Calculated properties

* V2RuSi6 in Cccm: r2SCAN shear modulus μ 160 GPa, tensile modulus 380 GPa
* VCo in Pm-3m: r2SCAN+rVV10 volume 11.9 Å³ per atom
* BaFe3AsO7 in R-3m: r2SCAN+U volume 17.3 Å³ per atom
* NiFe2O4 in Ima2: r2SCAN+U energy gain of the FM state over the most stable alternative spin configuration -183 meV per magnetic atom
* Ti6MnC6N in R-3, double counting: fixed, bands: pbesol, kelvin: 600: PBEsol+DMFT at 600 K with a fixed double counting, paramagnetic paramagnetic DMFT band gap 0.0 eV, largest long-lived local moment of the paramagnet along a single axis from dynamical mean-field theory 1.72 μ_B, largest equal-time local moment ⟨m_z²⟩^(1/2) from dynamical mean-field theory (DMFT) 2.43 μ_B
* LiLuZnWO6 in P21: r2SCANh ΔHf -2.58 eV per atom
* YCo3Ti2N4 in Amm2: r2SCAN volume 11.0 Å³ per atom
* AgF2 in Immm: r2SCAN volume 14.0 Å³ per atom [experiment: AgF2 (Pbca): volume = 13.80 Å³/atom (diffraction)]